Formula; Symmetry; System; Method; Remark; Result; measured
Co4Ir4NbTi3; Imm2; -; DFT (r2SCAN); -; formation energy from the elements -0.51 eV/atom; -
AlRuVTa; F-43m; (110)-oriented surface, 8.7 Å film; DFT (r2SCAN); -; "average nearest-neighbour interatomic distance 2.596 Å; film thickness measured between the outermost atomic centers 6.779 Å; minimum distance between any two atoms 2.539 Å"; -
Al2GaAs2Sb; Imm2; (010)-oriented surface, 12.4 Å film; HSE12s; -; ionisation energy 5.13 eV; -
MoWTaSi6; I4mm; (110)-oriented surface, 6.8 Å film; hybrid DFT (HSE06); doubtful: it includes the strain energy of another functional's geometry; E_surf 2.50 J m-2; -
In5Y4Ba; P4/mmm; (110)-oriented surface, 5.3 Å film; r2SCAN+SOC; -; workfunction 3.27 eV; -
Al2Ga3CuO8; Imm2; -; HISS; -; theoretical E_gap (HOMO-LUMO) 2.301 eV; -
Pb2SeTe; Pmn21; (100)-oriented surface, 11.4 Å film; HISS; -; theoretical direct gap E_g,dir 1.369 eV; bulk PbSe0.5Te0.5 (alloy, Fm-3m): band gap = 0.3 eV (300 K, optical gap)
theta-CuAl2; I4/mcm; -; v2-sregTM; -; DOS within ~0.4 eV of E_F 0.339 states/eV per atom; -
Sr2ZnNSb; P21/m; Al substituting for Zn, 1 in 8; DFT (r2SCAN); doubtful: the cell's symmetry or starting geometry may have kept it from a lower structure; substitution energy E_sub 0.18 eV; -
WFe3; Pm-3m; (111) surface, 6.2 Å film; DFT (r2SCAN); -; "DOS within ~0.2 eV of E_F 1.243 states/eV per atom; spin polarization ratio near the Fermi energy -61.82 %; maximum spin magnetic moment on a single atom 2.247 μ_B"; -
RhCs2F4Cl2; I4/mmm; (100)-oriented surface, 13.8 Å film; BEEF-vdW; doubtful: it includes the strain energy of another functional's geometry; E_surf 0.20 J m-2; -
Pb3TeO4I2; Amm2; (010)-oriented surface, 5.7 Å film; r2SCAN+rVV10; -; electron affinity χ 4.24 eV; -
lanthanum copper oxytelluride; P4/nmm; neutral La vacancy, 32-atom cell, from the pure elements; DFT (r2SCAN); -; defect formation energy 7.48 eV; -
Nb5Ta7; Cmmm; Ti dopant on a Nb site (site 3 of 3), 1 in 10; r2SCAN+SOC; -; DOS within ~0.4 eV of E_F 1.350 states/eV per atom; -
Ga2Ag2SO3; C2; -; DFT-PBEsol; doubtful: the cell and its end members may not have kept one structure; AgGaS2–AgGaO2 mixing energy (I-42d endmembers as reference) 2.396 meV per atom; -
PtHfGe; Pnma; (001)-oriented surface, 11.5 Å film; hybrid DFT (HSE06); -; theoretical band gap 0.00 eV; -